ordered Si₀.₅Ge₀.₅ [Imm2], at 0.5 GPa | r²SCAN | atomic volume 22 A^3/atom
InPO4 [C2221] | GGA-PBEsol | atomic volume 16 A^3/atom; vs lab value: InPO4 (Cmcm): volume 11.75 Å³/atom (diffraction)
Y₃Ga₂N₅ [R3m] | MACE-MPA-0 (machine-learned potential) | atomic volume 16 A^3/atom
Ti₂ZrLuP₂ [I4mm], (001) biaxial strain, ε = -1.5% | r²SCAN+D3(BJ) | atomic volume 16 A^3/atom
ordered Si₀.₁₂₅Ge₀.₈₇₅ [P4̄m2], at 4 GPa | HSE | atomic volume 22 A^3/atom
Al₃In₄P₆As [R3m] | r²SCAN+D3(BJ)-ATM | atomic volume 24 A^3/atom
Be₂Ge₂P₃Sb [C2] | GGA-PBEsol | atomic volume 19 A^3/atom
Au2AgZn [C2/m] | HSE | atomic volume 17 A^3/atom
Al₂IrRhBa [I4̄m2] | r²SCAN+rVV10+SOC | atomic volume 21 A^3/atom
PbSnZn₂Mg₂O₈ [C2/m] | r²SCAN | atomic volume 12 A^3/atom
Zn₃Cd₂S₃Se₂ [R3m] | MS0 | atomic volume 23 A^3/atom
Au₂BaGe₂ [I4/mmm] | mBEEF | atomic volume 23 A^3/atom
Co2C [Pnnm], -0.75% biaxial strain in the (001) plane | r²SCAN | atomic volume 9 A^3/atom; vs lab value: unstrained Co2C (Pnnm): volume 9.38 Å³/atom (diffraction)
3R-MoS₂ | GFN1-xTB (tight binding) (remark: doubtful: it relaxed to a cell whose proportions differ from the given one's by over 8%) | atomic volume 18 A^3/atom; vs lab value: volume 17.61 Å³/atom (diffraction)
MgScTi2N [P4/mmm] | LDA | atomic volume 15 A^3/atom
ZnPt₂Zr [P4/mmm] | r²SCAN+SOC | atomic volume 16 A^3/atom
ZnGa₃Ca₂ [Cm] | GGA-PBEsol | atomic volume 20 A^3/atom
PbBa₂F₆ [Immm], (010) biaxial strain, ε = +1.6% | optB88-vdW | atomic volume 19 A^3/atom
CuPtW [I4mm] | GGA-PBEsol | atomic volume 14 A^3/atom
Mg₃STe₂ [P3̄m1] | MS-B86bl | atomic volume 24 A^3/atom
Al₂Ru [Fddd], uniaxial [010] strain of +0.75% | HISS | atomic volume 14 A^3/atom
In₂Pt₃Sr [P6/mmm] | PET-MAD-S 1.6 (machine-learned potential) | atomic volume 21 A^3/atom
SnCs₂S₂O₈ [R3̄m] | GGA-PBEsol | atomic volume 16 A^3/atom
SnBa₂O₄ [Pbam] | HSE | atomic volume 17 A^3/atom; vs lab value: SnBa2O4 (I4/mmm): volume 16.17 Å³/atom (diffraction)